First-principles data

| compound | space group | system | method | remark | result | observed |
|---|---|---|---|---|---|---|
| Sc₂Au₂Cd₃ | #166 | - | r²SCAN | - | cell parameter a 4.813 Å; c 21.59 Å; crystallographic density D_x 9.443 g/cm^3; mean nearest-neighbour distance 2.799 Å; shortest Cd–neighbor distance in the first coordination shell 2.772 Å; distance from Cd to its farthest first-shell neighbor 3.213 Å | - |
| Ba₂TaO₄ | #139 | +1.6% uniaxial strain along [001] | r²SCAN | - | cell parameter a 4.082 Å; c 13.59 Å; crystallographic density D_x 7.619 g/cm^3; mean nearest-neighbour distance 2.239 Å; shortest Ta–neighbor distance in the first coordination shell 2.033 Å; distance from Ta to its farthest first-shell neighbor 2.041 Å | - |
| CaGa₄O₇ | #15 | +0.5% uniaxial strain along [010] | r²SCAN | - | cell parameter a 13.12 Å; unit-cell parameter b 9.193 Å; c 5.630 Å; crystallographic density D_x 4.359 g/cm^3; mean nearest-neighbour distance 1.874 Å; shortest Ga–neighbor distance in the first coordination shell 1.811 Å | - |
| Ni₂Cu₇ | #162 | - | r²SCAN | - | cell parameter a 4.340 Å; c 6.154 Å; crystallographic density D_x 9.302 g/cm^3; mean nearest-neighbour distance 2.499 Å | - |
| Sn₄SeS₃Te₄ | #8 | - | r2SCAN+D3(BJ) | - | cell parameter a 12.95 Å; unit-cell parameter b 7.839 Å; c 9.054 Å; crystallographic density D_x 5.652 g/cm^3; mean nearest-neighbour distance 2.721 Å; interaxial angle β in the conventional cell 132.1 degrees | - |
| normal spinel MgAl₂O₄ | - | -1.5% uniaxial strain along [111] | HSE06 | - | cell parameter a 8.055 Å; crystallographic density D_x 3.617 g/cm^3; mean nearest-neighbour distance 1.911 Å; shortest Al–neighbor distance in the first coordination shell 1.907 Å; distance from Al to its farthest first-shell neighbor 1.917 Å; mean transverse normal strain 0.301 % | unstrained MgAl2O4 (Fd-3m): a = 8.09 Å; unstrained MgAl2O4 (spinel, Fd-3m): density = 3.58 g/cm³ |
| C₂₀H₁₂N₄NiS₈ | #2 | at 2 GPa | rVV10 | - | cell parameter a 5.611 Å; unit-cell parameter b 7.303 Å; c 12.95 Å; crystallographic density D_x 2.041 g/cm^3; mean nearest-neighbour distance 1.307 Å; shortest C–neighbor distance in the first coordination shell 1.091 Å | - |
| SrTiPb2O6 | F-43m | - | HSE06 | - | cell parameter a 8.119 Å; crystallographic density D_x 8.016 g/cm^3; mean nearest-neighbour distance 2.146 Å | - |
| WCoPt₂ | #139 | spins alternating (001) planes | PBEsol | - | cell parameter a 3.765 Å; c 7.795 Å; crystallographic density D_x 19.03 g/cm^3; mean nearest-neighbour distance 2.662 Å | - |
| MnC₁₈N₅H₁₆O₄ | #2 | +4.5% uniaxial strain along [001] | r2SCAN+rVV10 | doubtful | cell parameter a 6.140 Å; unit-cell parameter b 6.495 Å | - |
| C₆H₁₄N₄O₆ | #14 | +3% biaxial strain in the (100) plane | HSE06+D3 | - | cell parameter a 4.833 Å; unit-cell parameter b 10.71 Å; c 10.47 Å; crystallographic density D_x 1.501 g/cm^3; mean nearest-neighbour distance 1.101 Å; shortest C–neighbor distance in the first coordination shell 1.086 Å | C6H14N4O6 (P21/c): a = 5.108, b = 10.539, c = 10.223 Å (200 K, X-ray diffraction, on the paper's own axes) |
| Ga₇AlTeSe₇ | #156 | - | HSE06+D3 | - | cell parameter a 3.798 Å; c 33.09 Å; crystallographic density D_x 4.801 g/cm^3; mean nearest-neighbour distance 2.467 Å; shortest Al–neighbor distance in the first coordination shell 2.455 Å; distance from Al to its farthest first-shell neighbor 2.496 Å | - |
| Mg₂PN₃ | #36 | +1.2% biaxial strain in the (100) plane | HSE06 | - | cell parameter a 9.627 Å; unit-cell parameter b 5.709 Å; c 4.749 Å; crystallographic density D_x 3.095 g/cm^3; mean nearest-neighbour distance 1.776 Å; shortest N–neighbor distance in the first coordination shell 1.613 Å | Mg2PN3 (Cmc21): a = 9.759, b = 5.635, c = 4.743 Å (diffraction, on the paper's own axes) |
| tetragonal Cu₂CdGeSe₄ | - | - | HSE06 | - | cell parameter a 5.794 Å; c 11.16 Å; crystallographic density D_x 5.568 g/cm^3; mean nearest-neighbour distance 2.435 Å; shortest Cd–neighbor distance in the first coordination shell 2.670 Å; distance from Cd to its farthest first-shell neighbor 2.670 Å | a = 5.75 Å, density = 5.707 g/cm³ (stannite, 300 K, X-ray) |
| Ag2CuAu9 | C2/m | +1.5% biaxial strain in the (100) plane | r²SCAN | - | cell parameter a 13.79 Å; unit-cell parameter b 5.902 Å; c 5.084 Å; crystallographic density D_x 16.47 g/cm^3; mean nearest-neighbour distance 2.820 Å; shortest Ag–neighbor distance in the first coordination shell 2.869 Å | - |
| Cs₂NaTiCl₆ | #225 | at 1.5 GPa | r²SCAN | - | cell parameter a 10.22 Å; crystallographic density D_x 3.421 g/cm^3; mean nearest-neighbour distance 2.683 Å; shortest Ti–neighbor distance in the first coordination shell 2.415 Å; distance from Ti to its farthest first-shell neighbor 2.415 Å; relative change in volume ΔV/V_0 -5.266 % | Cs2NaTiCl6 (Fm-3m) at ambient pressure: a = 10.394 Å (X-ray powder diffraction) |
| Hf₂CN | #12 | - | r²SCAN | - | cell parameter a 10.73 Å; unit-cell parameter b 3.236 Å; c 5.601 Å; crystallographic density D_x 13.29 g/cm^3; mean nearest-neighbour distance 2.271 Å; interaxial angle β in the conventional cell 100.0 degrees | - |
| SnZrMoS₆ | #156 | - | r2SCAN+rVV10 | - | cell parameter a 3.541 Å; c 17.54 Å; crystallographic density D_x 4.344 g/cm^3; mean nearest-neighbour distance 2.517 Å | - |
| LiCa₂AgCl₆ | #146 | -1% biaxial strain in the (0001) plane | HSE06 | - | cell parameter a 6.754 Å; c 18.81 Å; crystallographic density D_x 2.732 g/cm^3; mean nearest-neighbour distance 2.622 Å; shortest Cl–neighbor distance in the first coordination shell 2.527 Å; distance from Cl to its farthest first-shell neighbor 2.959 Å | - |
| ordered GeSe₀.₅Te₀.₅ | #31 | -1.2% biaxial strain in the (010) plane | r2SCAN+rVV10 | - | cell parameter a 3.928 Å; unit-cell parameter b 11.48 Å; c 4.567 Å; crystallographic density D_x 5.675 g/cm^3; mean nearest-neighbour distance 2.633 Å; shortest Ge–neighbor distance in the first coordination shell 2.542 Å | - |
| Mo₂NbSnS₈ | #38 | -0.8% uniaxial strain along [001] | r2SCAN+D3(BJ) | - | cell parameter a 12.16 Å; unit-cell parameter b 6.802 Å; c 11.38 Å; crystallographic density D_x 4.656 g/cm^3; mean nearest-neighbour distance 2.437 Å; shortest Sn–neighbor distance in the first coordination shell 2.547 Å | - |
| C4H12I4N2 | P-1 | at 8 GPa | r²SCAN | - | cell parameter a 5.970 Å; unit-cell parameter b 6.810 Å; c 7.558 Å; crystallographic density D_x 4.068 g/cm^3; mean nearest-neighbour distance 1.348 Å; shortest H–neighbor distance in the first coordination shell 1.031 Å | C4H12I4N2 (P-1): a = 6.515, b = 7.495, c = 8.13 Å (single crystal, 295 K, single-crystal X-ray diffraction, on the paper's own axes) |
| HfZr4CN4 | R3m | - | r²SCAN | - | cell parameter a 3.254 Å; c 39.82 Å; crystallographic density D_x 8.341 g/cm^3; mean nearest-neighbour distance 2.276 Å; shortest Zr–neighbor distance in the first coordination shell 2.278 Å; distance from Zr to its farthest first-shell neighbor 2.375 Å | - |
| GePbC₂ | #156 | at 4 GPa | r2SCAN+rVV10 | - | cell parameter a 3.252 Å; c 25.59 Å; crystallographic density D_x 8.611 g/cm^3; mean nearest-neighbour distance 1.989 Å; shortest C–neighbor distance in the first coordination shell 1.520 Å; distance from C to its farthest first-shell neighbor 2.284 Å | - |